Calculated properties

KLaHf₂S₆ in P4/mmm, #123 was studied in r2SCAN meta-GGA, where its volume equals 24.2 Å³/atom. Within PBE+U, Tl₂CrV₃O₈ in C2/m, #12 is found to have a largest spin moment on one atom of 3.040 μB. LiScCoH5 in P4/nmm (-1.5% biaxial strain in the (001) plane) was studied in DFT (PBE) (remark: without LO-TO splitting), where its highest zone-center phonon frequency equals 1835 cm-1. Within PBE+D3(BJ), TiPtSe₂Te₂ in P3m1, #156 ((0001)-plane biaxial strain: +1.5%, cell clamped out of plane) (remark: doubtful: the average over energy may be far from the value at the Fermi level itself, and can even change the other way) is found to have a density of states within about 0.4 eV of the Fermi level of 0.415 states/eV per atom. When InBi (P4/nmm) is measured, the volume is 29.88 Å³/atom (diffraction). InBi in P4/nmm, #129 was studied in r²SCAN+rVV10, where its volume equals 30.4 Å³/atom. Within AM05, InB₃P₄ in P-43m, #215 (remark: doubtful) is found to have a shear modulus (Hill average) of 76.91 GPa, a Young's modulus (Hill average) of 190.8 GPa, an elastic constant C11 of 209.0 GPa, an elastic constant C12 of 79.10 GPa, an elastic constant C44 of 86.11 GPa and a Poisson's ratio (Hill average) of 0.240. YInGa₄N₆ in Cm, #8 was studied in GW (G0W0@PBEsol), where its calculated smallest direct gap equals 2.179 eV. Within DFT-LDA, SiGe in P63/mmc is found to have a mean Fermi velocity of 11.88 10⁵ m/s and an energy relative to the P3m1 structure of 328.7 meV/atom. TiCrO2Br2 in Pmm2 was studied in rVV10, where its formation energy equals -1.97 eV/atom. Measurements on NaNbO3 (Pbcm) find a smallest direct gap of 4.45 eV (295 K, spectroscopic ellipsometry). Within DFT (PBE), ilmenite-type NaNbO₃ is found to have a calculated smallest direct gap of 4.055 eV. Within DFT-LDA, GeBiSbSe₄ in I-4m2, #119 is found to have a formation energy of -0.13 eV/atom. MnFe₄Ni₁₁ in Cm, #8 (+2.4% equibiaxial strain in (010)) was studied in DFT (PBE), where its lattice constant a equals 8.185 Å, its lattice constant b equals 3.440 Å, its lattice constant c equals 13.14 Å, its density equals 8.367 g/cm³, its mean distance to the nearest neighbour equals 2.488 Å and its shortest distance from Mn to its first shell of neighbours equals 2.509 Å.